NaGeSbO$_5$ (space group C2/c), point defect $\mathrm{Al_{Ge}}$, on 1 of 6 sublattice sites / DFT (r2SCAN) / lattice constant a: 6.753 Å / lattice constant b: 8.908 Å / lattice constant c: 7.284 Å / mean distance from the doped site to its 4 nearest neighbours: 1.754 Å / change in volume per atom: 0.519 %
YGaAl2 (space group P4/mmm), Tl substituting for Al, 1 in 16 / DFT (r2SCAN) / lattice constant a: 4.236 Å / lattice constant c: 4.326 Å / mean distance from the doped site to its 12 nearest neighbours: 3.113 Å / change in volume per atom: 2.076 %
SnGe$_2$Se$_2$Te (space group P3m1), point defect $\mathrm{Sb_{Ge}}$ (site 2 of 4), on 1 of 12 sublattice sites / DFT (r2SCAN) / lattice constant a: 4.085 Å / lattice constant c: 22.32 Å / mean distance from the doped site to its 6 nearest neighbours: 3.033 Å / change in volume per atom: 0.853 %
Hf3Zr2Se6Te4 (space group P3m1), Sn substituting for Zr (site 1 of 2), 1 in 6 / r2SCAN+D3(BJ) / lattice constant a: 3.853 Å / lattice constant c: 32.29 Å / mean distance from the doped site to its 6 nearest neighbours: 2.848 Å / change in volume per atom: 0.892 %
hexagonal YGaO$_3$ (space group P6$_3$cm) / hybrid DFT (HSE06) / lattice constant a: 6.052 Å / lattice constant c: 11.60 Å / density: 5.597 g/cm³ / mean distance to the nearest neighbour: 1.987 Å / mean distance from Y to its 7 nearest neighbours: 2.304 Å; vs experiment: a = 6.065, c = 11.615 Å (high-temperature hexagonal, LuMnO3 type, quenched from 1950 C)
Ag$_2$Cu (space group P$\bar{3}$m1) / DFT (r2SCAN) / lattice constant a: 2.828 Å / lattice constant c: 20.12 Å
chalcopyrite CdSiAs2 (space group I-42d), S substituting for As, 1 in 16 / DFT (r2SCAN) / lattice constant a: 5.909 Å / lattice constant c: 10.98 Å / mean distance from the doped site to its 4 nearest neighbours: 2.526 Å / change in volume per atom: 0.030 %
LiTiFePt (space group F$\bar{4}$3m) / DFT (PBEsol) / lattice constant a: 5.880 Å
MgTi$_5$N$_6$ (space group C2/m), point defect $\mathrm{W_{Ti}}$ (site 3 of 3), on 1 of 15 sublattice sites / DFT (r2SCAN) / lattice constant a: 5.183 Å / lattice constant b: 8.989 Å / lattice constant c: 5.200 Å / mean distance from the doped site to its 6 nearest neighbours: 2.142 Å / change in volume per atom: 0.268 %
PbSnSe$_2$ (space group P$\bar{1}$) / DFT (PBEsol) / lattice constant a: 4.259 Å / lattice constant b: 7.385 Å / lattice constant c: 11.25 Å
Na$_3$B$_{20}$ (space group P2/m) / DFT (r2SCAN) / lattice constant a: 5.675 Å / lattice constant b: 4.129 Å / lattice constant c: 9.735 Å
Nb$_2$WTiO$_8$ (space group Cmmm) / DFT (r2SCAN) / lattice constant a: 6.773 Å / lattice constant b: 6.878 Å / lattice constant c: 5.835 Å / density: 6.665 g/cm³ / mean distance to the nearest neighbour: 1.951 Å / shortest distance between two atoms: 1.903 Å
MoAl5 (space group R-3c) / DFT (r2SCAN) / lattice constant a: 4.905 Å / lattice constant c: 26.19 Å; vs experiment: a = 4.951, c = 26.23 Å (diffraction)
Ag2BiSbSe4 (space group Imma), As substituting for Se (next to 3 Ag, 1 Bi and 2 Sb), 1 in 16 / DFT (r2SCAN) / lattice constant a: 8.178 Å / lattice constant b: 8.240 Å / lattice constant c: 11.51 Å / mean distance from the doped site to its 6 nearest neighbours: 2.844 Å / change in volume per atom: -0.706 %
Sr2TaNb4O9 (space group P4/mmm), N substituting for O (next to 2 Ta), 1 in 18 / DFT (r2SCAN) / lattice constant a: 4.145 Å / lattice constant c: 12.06 Å / mean distance from the doped site to its 2 nearest neighbours: 1.989 Å / change in volume per atom: -0.003 %
SrMgAgZn (space group R3m) / DFT (r2SCAN) / lattice constant a: 4.689 Å / lattice constant c: 16.36 Å
Nb$_2$VO$_6$ (space group P4$_2$/mnm), point defect $\mathrm{Ta_{V}}$, on 1 of 4 sublattice sites / DFT (r2SCAN) (remark: not the ground state) / lattice constant a: 4.787 Å / lattice constant c: 9.001 Å / mean distance from the doped site to its 6 nearest neighbours: 1.997 Å / change in volume per atom: 0.148 %
ZrTa$_2$Si$_2$ (space group P4/mbm) / DFT (r2SCAN) / lattice constant a: 6.877 Å / lattice constant c: 3.486 Å / density: 10.26 g/cm³ / mean distance to the nearest neighbour: 2.575 Å / shortest distance between two atoms: 2.425 Å
Pd$_8$InGa$_2$ (space group Immm), point defect $\mathrm{Au_{Pd}}$ (next to 2 Ga, 2 In and 7 Pd), on 1 of 24 sublattice sites / DFT (r2SCAN) / lattice constant a: 4.067 Å / lattice constant b: 6.928 Å / lattice constant c: 12.18 Å / mean distance from the doped site to its 11 nearest neighbours: 2.827 Å / change in volume per atom: 0.441 %
Ga$_2$Te$_5$ (space group I4/m), point defect $\mathrm{Ag_{Te}}$ (4-fold site), on 1 of 20 sublattice sites / DFT (r2SCAN) / lattice constant a: 8.104 Å / lattice constant c: 6.917 Å / mean distance from the doped site to its 4 nearest neighbours: 2.880 Å / change in volume per atom: -1.182 %
beta-MoSi$_2$ (space group P6$_2$22), point defect $\mathrm{Te_{Si}}$, on 1 of 18 sublattice sites / DFT (r2SCAN) / lattice constant a: 4.640 Å / lattice constant c: 6.651 Å / mean distance from the doped site to its 10 nearest neighbours: 2.738 Å / change in volume per atom: 3.596 %
MnIrPt2 (space group P4/mmm) / DFT (r2SCAN) / lattice constant a: 3.852 Å / lattice constant c: 3.931 Å
Ba$_3$Sr$_3$Ca (space group P6$_3$/m), point defect $\mathrm{Na_{Ca}}$, doped with 25% sodium / DFT (r2SCAN) / lattice constant a: 11.53 Å / lattice constant c: 7.103 Å / mean distance from the doped site to its 12 nearest neighbours: 4.312 Å / change in volume per atom: 0.161 %
Y$_3$NiIn$_5$ (space group P$\bar{6}$2m) / DFT (r2SCAN) / lattice constant a: 7.434 Å / lattice constant c: 4.412 Å / density: 7.072 g/cm³ / mean distance to the nearest neighbour: 2.869 Å / shortest distance between two atoms: 2.817 Å
Y$_5$Si$_3$ (space group P6$_3$/mcm), point defect $\mathrm{Ag_{Y}}$ (8-fold site), on 1 of 30 sublattice sites / DFT (r2SCAN) / lattice constant a: 8.451 Å / lattice constant c: 6.353 Å / mean distance from the doped site to its 8 nearest neighbours: 3.072 Å / change in volume per atom: -0.847 %
ZrSe2I2, As substituting for Se (site 1 of 2) in a sheet, 1 in 12 / hybrid DFT (HSE06) / lattice constant a: 7.390 Å / lattice constant b: 12.91 Å / height between the outermost atoms: 4.306 Å / mean distance from the doped site to its nearest neighbour: 2.313 Å / change in area per atom: 1.004 %
CoPd$_3$Si$_4$ (space group Pm), point defect $\mathrm{As_{Si}}$ (site 4 of 4), on 1 of 16 sublattice sites / DFT (r2SCAN) / lattice constant a: 5.486 Å / lattice constant b: 3.397 Å / lattice constant c: 6.022 Å / mean distance from the doped site to its 8 nearest neighbours: 2.561 Å / change in volume per atom: 0.936 %
WAlO4 (space group C2/m), Ir substituting for Al, 1 in 8 / DFT (r2SCAN) / lattice constant a: 9.185 Å / lattice constant b: 5.725 Å / lattice constant c: 4.591 Å / mean distance from the doped site to its 6 nearest neighbours: 2.019 Å / change in volume per atom: 1.557 %
Y3Zn2Ga4 (space group C2/m), In substituting for Ga (next to 2 Ga and 1 Zn), 1 in 12 / DFT (r2SCAN) / lattice constant a: 10.68 Å / lattice constant b: 4.346 Å / lattice constant c: 8.400 Å / mean distance from the doped site to its 3 nearest neighbours: 2.630 Å / change in volume per atom: 1.485 %
Ti$_3$WGeSi$_7$ (space group P2) / DFT (r2SCAN) / lattice constant a: 4.761 Å / lattice constant b: 8.263 Å / lattice constant c: 4.880 Å
tetragonal BaWO$_4$, point defect $\mathrm{Ca_{Ba}}$, on 1 of 4 sublattice sites / DFT (r2SCAN) / lattice constant a: 5.564 Å / lattice constant c: 12.31 Å / mean distance from the doped site to its 8 nearest neighbours: 2.601 Å / change in volume per atom: -5.656 %
Cu2ZnGeS2Te2 (space group C2, no. 5) / DFT (r2SCAN) / lattice constant a: 12.54 Å / lattice constant b: 5.652 Å / lattice constant c: 5.648 Å